First-principles data

## tetragonal Rh₅Zn [P4/mmm, tetragonal], +2.4% biaxial strain in the (001) plane
DFT (PBEsol) results
cell volume per atom: 14 Å³/atom

## trigonal BaSnWO₆ [P312, trigonal], on the lattice of SrSnWO6
DFT (PBEsol) results
lowest optical phonon frequency at Γ (imaginary shown as negative): 65.15 cm^-1
mean high-frequency relative permittivity: 4.326
zero-frequency electronic refractive index (directional average): 2.080
double refraction (ne − no): -0.263

## tetragonal Zr₂TiZn [P4₂/mmc, tetragonal], on the lattice of Zr2TiAu
WC results
density of electronic states g(E) within roughly 0.2 eV on either side of the Fermi level: 1.050 states/eV per atom

## tetragonal ScHfZnSn [P4mm, tetragonal]
r2SCAN meta-GGA results
in-plane ρλ product: 11.22 10⁻¹⁶ Ω m²
c-axis resistivity–mean free path product: 18.54 10⁻¹⁶ Ω m²

## hexagonal Ru₅Pt [P6̄2m, hexagonal]
r2SCAN meta-GGA results
density of electronic states g(E) within roughly 0.2 eV on either side of the Fermi level: 0.850 states/eV per atom
isotropically averaged Drude plasma energy: 5.084 eV
bare in-plane plasma frequency ωp,ab: 4.167 eV
ħω_p,c: 6.544 eV
mean ρ0 × λ over crystal directions: 9.258 10⁻¹⁶ Ω m²
in-plane ρλ product: 13.15 10⁻¹⁶ Ω m²

## trigonal NbV₅ [P3̄m1, trigonal]
DFT (PBEsol) results
remark: doubtful
electrical resistivity at 300 K: 41 micro-ohm cm

## tetragonal PdAuIn₂ [P4/mmm, tetragonal], at 5 GPa
HSE06 hybrid DFT results
density of electronic states g(E) within roughly 0.2 eV on either side of the Fermi level: 0.214 states/eV per atom
Fermi-surface average of vF: 12.19 10⁵ m/s

## MgY3O [Pm-3m]
DFT (PBEsol) results
lowest optical phonon frequency at Γ (imaginary shown as negative): 127.6 cm^-1

## MoPt3 [I4/mmm]
DFT (PBEsol) results
cell volume per atom: 15 Å³/atom

## rhombohedral H₆O₂ICl [R3m, rhombohedral]
PBEsol+D3(BJ) results
directional harmonic mean hole mass ⟨1/mh*⟩⁻¹: 1.493 m_e
Hill shear modulus: 6.61 GPa
polycrystalline Young's modulus (Hill): 16.76 GPa
C11: 34.06 GPa
C12: 15.07 GPa
C13: 8.15 GPa

## orthorhombic InGaPAs [Pmm2, orthorhombic], -3.6% uniaxial strain along [001], other dimensions held
MN15 results
calculated direct gap Eg,dir: 2.668 eV

## In3PSb2 [P3m1]
HSE06 hybrid DFT results
remark: doubtful: it includes the strain energy of another functional's geometry
E_form: -0.2 eV/atom

## monoclinic Ga₂S₂Te [Cc, monoclinic], +3% uniaxial strain along [100]
HSE06 hybrid DFT results
calculated band-gap energy: 2.7 eV

## orthorhombic LaAg [Cmcm, orthorhombic]
AM05 results
E_form: -0.2 eV/atom

## trigonal AgGaSe₂ [P3m1, trigonal]
DFT-LDA results
calculated band-gap energy: 0.0 eV
experiment: AgGaSe2 (I-42d): band gap 1.7 eV (optical absorption edge)

## tetragonal B₂NP [P4̄m2, tetragonal]
PET-OMat-S (machine-learned potential) results
remark: without LO-TO splitting
highest-frequency Γ mode without LO–TO splitting: 945 cm^-1

## V3Mn6Zn2Cd [Cmmm]
r2SCAN meta-GGA results
remark: doubtful
magnetization M: 1.1 μ_B/atom

## Sc2SbP [P63/mmc]
DFT (PBEsol) results
remark: without LO-TO splitting
highest-frequency Γ mode without LO–TO splitting: 316 cm^-1

## rhombohedral Mg₂CdZnSe₄ [R3m, rhombohedral]
B1WC results
calculated direct gap Eg,dir: 1.426 eV

## rhombohedral Sc₃O [R3̄c, rhombohedral]
r2SCAN meta-GGA results
a: 5.641 Å
lattice parameter c: 15.48 Å
theoretical density: 3.524 g/cc
average nearest-neighbour interatomic distance: 2.243 Å

## monoclinic K₅AuI₂Br₂ [Cm, monoclinic]
PET-OMAD-S (machine-learned potential) results
compression modulus: 14 GPa

## HfZrTiTeO5 [P1]
HSE06+D3(BJ) results
cell volume per atom: 16 Å³/atom

## Mn2CoSn [F-43m], +2.4% uniaxial strain along [111]
HSE06 hybrid DFT results
calculated band-gap energy: 0.0 eV

## hexagonal LaC₈ [P6/mmm, hexagonal]
DFT (PBEsol) results
E_form: -0.1 eV/atom

## trigonal W₄Mo₂C₃Si₃ [P3m1, trigonal]
PET-MAD-S 1.6 (machine-learned potential) results
E_form: -0.1 eV/atom

## tetragonal RuCo₂NiSi₈ [P4/mmm, tetragonal], +1% biaxial strain in the (001) plane
GFN1-xTB (tight binding) results
remark: doubtful: it relaxed to a cell whose proportions differ from the given one's by over 8%
energy difference ΔE with respect to the unstrained lattice: 0.344 meV per atom
average in-plane stress (tensile positive): 0.406 GPa

## orthorhombic Sr₂LiSi [Amm2, orthorhombic]
DFT (PBEsol) results
E_form: -0.2 eV/atom

## rhombohedral In₂Te [R3̄m, rhombohedral], at 4 GPa
vdW-DF-cx results
calculated band-gap energy: 0.0 eV

## monoclinic HfWTi₂Si₄ [Pm, monoclinic]
HSE06 hybrid DFT results
E_form: -0.6 eV/atom

## LuPd [Cmcm], on the lattice of YPd
r2SCAN meta-GGA results
remark: without LO-TO splitting
highest-frequency Γ mode without LO–TO splitting: 131 cm^-1

## tetragonal GaAl₄N₂P₃ [I4̄m2, tetragonal]
DFT (PBEsol) results
C44: 76.34 GPa
ν_VRH: 0.281
theoretical Vickers hardness (Hv, empirical model): 8.854 GPa
longitudinal acoustic velocity (polycrystalline average): 7.804 km/s
transverse sound velocity vt of the polycrystalline aggregate: 4.307 km/s
elastic-constant Debye temperature TD: 570.8 K

## orthorhombic Sr₂IrRuFe₂Sn₄ [C222, orthorhombic]
r2SCAN meta-GGA results
remark: doubtful; without LO-TO splitting
highest-frequency Γ mode without LO–TO splitting: 215 cm^-1